PET-MAD-S 1.6 (machine-learned potential) gives In2AlBSb4 (Amm2) a cell volume per atom of 28.8 Å³ per atom.
WC predicts that ZrVPd2Si4 (Pmmm) has a density of states within about 0.2 eV of the Fermi energy of 0.534 states/eV per atom.
r2SCAN+D3(BJ) gives C18H12N4 (P-1) (pressure: 1.5 GPa) a distance from C to its farthest first-shell neighbor of 1.437 Å and a volumetric strain of -9.524 %.
PET-OMAD-S+D3(BJ) (machine-learned potential) predicts that BiGaTeO6 (P312) has an elastic tensor component C44 of 71.34 GPa, a Poisson's ratio (Hill) of 0.309, a polycrystalline longitudinal sound velocity of 5.600 km s⁻¹, a S-wave velocity of the polycrystalline material of 2.943 km s⁻¹ and a Debye temperature from elastic wave velocities of 417.9 K.
MACE-MPA-0 (machine-learned potential) gives BaSn5 (P6/mmm) (remark: without LO-TO splitting) an ω_max(Γ) of 125 cm-1.
HSE06 predicts that Ta3Mo5 (Imm2) (pressure: 4 GPa) has a density of states within about 0.2 eV of the Fermi energy of 0.398 states/eV per atom.
HSE06 predicts that BaGd2Se3 (C2/m) (+1.6% biaxial strain in the (100) plane) has a magnetization M of 0.00 μB per atom.
PET-MAD-S 1.6 (machine-learned potential) gives Na2PbBr4 (C2/m) an enthalpy of formation of -1.53 eV atom⁻¹.
HSE06 predicts that chalcopyrite AgInTe2 (pressure: 4 GPa) has a computed electronic band gap of 1.18 eV. Experiment gives AgInTe2 (I-42d) at ambient pressure a band gap of 0.96 eV.
HSE06 gives ReNi4 (I4/m) a cell volume per atom of 11.1 Å³ per atom.
PBEsol predicts that AgAu (R-3m) has a D_calc of 15.07 g/cm³, a mean NN distance of 2.868 Å, a cell length a of 2.881 Å and a mean distance between the silver site and the 12 closest atoms of 2.874 Å.
r2SCAN gives ScHf2TaC4 (P2/m) a cell volume per atom of 12.1 Å³ per atom.